Calculated properties

At the DFT (PBEsol) level, orthorhombic Rh8ZrSb2 [Immm] shows a volume of 15.8 Å³ per atom.

According to r2SCAN+D3(BJ)-ATM, monoclinic PtSn4S8Se2 [Cm] has a volume of 23.3 Å³ per atom.

According to r2SCAN meta-GGA, hexagonal SnFrAs [P63mc] has a volume of 37.4 Å³ per atom.

At the r2SCAN meta-GGA level, CsCaHCl2 [P4/mmm] shows a volume of 27.5 Å³ per atom.

At the SOGGA level, cubic Cd4RhY [F-43m] shows a volume of 19.5 Å³ per atom.

According to WC, tetragonal Mg8CaSrGe6 [I4/mmm] has a volume of 22.4 Å³ per atom.

At the r2SCAN meta-GGA level, tetragonal Co4SrGe6 [I-42m] shows a volume of 15.5 Å³ per atom.

At the r2SCAN meta-GGA level, tetragonal La2Mg [P4/mmm] shows a volume of 33.6 Å³ per atom.

According to HSE06 hybrid DFT, Ca4Bi4O8ICl3 [Cm] has a volume of 20.0 Å³ per atom.

At the r2SCAN meta-GGA level, tetragonal Ag2AuS2 [I4/mmm] shows a volume of 20.8 Å³ per atom.

At the DFT (PBEsol) level, trigonal Cu6Ca3As3SbP2 [P31m] shows a volume of 18.6 Å³ per atom.

At the DFT (PBEsol) level, AlB2-type NbB2 [P6/mmm] shows a volume of 9.1 Å³ per atom.

At the PET-OMat-S (machine-learned potential) level, orthorhombic RuIr3 [Fmmm] shows a volume of 14.3 Å³ per atom.

At the r2SCAN meta-GGA level, orthorhombic InHf3Ti12 [Imm2] shows a volume of 18.5 Å³ per atom.

According to r2SCAN meta-GGA, monoclinic TiHf2N2 [C2/m] has a volume of 13.0 Å³ per atom.

At the DFT (PBEsol) level, orthorhombic VTaSi [Pnma] shows a volume of 14.3 Å³ per atom.

At the DFT (PBEsol) level, hexagonal Co5Ge3 [P63/mcm] shows a volume of 11.9 Å³ per atom.

At the DFT (PBEsol) level, monoclinic Ag5Pt [C2/m] shows a volume of 16.2 Å³ per atom.

At the r2SCAN meta-GGA level, tetragonal RuNb2Si2 [P4/mbm] shows a volume of 15.1 Å³ per atom.

According to r2SCAN meta-GGA, cubic plutonium selenide (PuSe) [Fm-3m] has a volume of 26.2 Å³ per atom. As measured, it has a volume of 24.05 Å³/atom (diffraction).

At the r2SCAN meta-GGA level, monoclinic Sr2Mg3CdSb2Bi2 [Cm] shows a volume of 31.3 Å³ per atom.

According to DFT (PBEsol), rhombohedral Cr7Nb6 [R-3m] has a volume of 14.3 Å³ per atom.

According to PET-MAD-S 1.6+D3(BJ) (machine-learned potential), monoclinic Bi4Te3SeS2 [Cm] has a volume of 30.6 Å³ per atom.

According to SevenNet-l3i5 (machine-learned potential), orthorhombic TiTl2O3 [Pnma] has a volume of 20.9 Å³ per atom.